Simulation summary

Compound	Symmetry	System	Method	Mean atomic volume [Å³/atom]	lab value
RhCd2	P4/mmm	-	PBE	21.4	-
Hg1 S4 Sc2	Fd-3m	-	r2SCAN	22.4	-
F6 Ti1 Tl2	Fm-3m	-	r²SCAN+rVV10	16.8	-
Cu1 Ra2 Se1	P3m1	-	r2SCAN	39.9	-
Cu2 In1 Pd5	P4/mmm	-	r2SCAN	14.6	-
Mo3 Te3 Tl2	Cmcm	-	r²SCAN+rVV10	26.3	-
As1 Ga1 Pd4 Pt1	P4/mmm	-	r2SCAN	15.5	-
bütschliite K2Ca(CO3)2	-	-	r2SCAN	13.7	volume = 13.76 Å³/atom (diffraction)
Sb1 Tl2	Pnma	no spin	r2SCAN	32.0	-
Be1 C2 O6 Sr1	C2	-	r²SCAN+rVV10	10.7	-
La2Ir2GeAs	Imm2	-	r2SCAN	22.4	-
Li1 P1 Se2	Pm	-	r2SCAN	20.8	-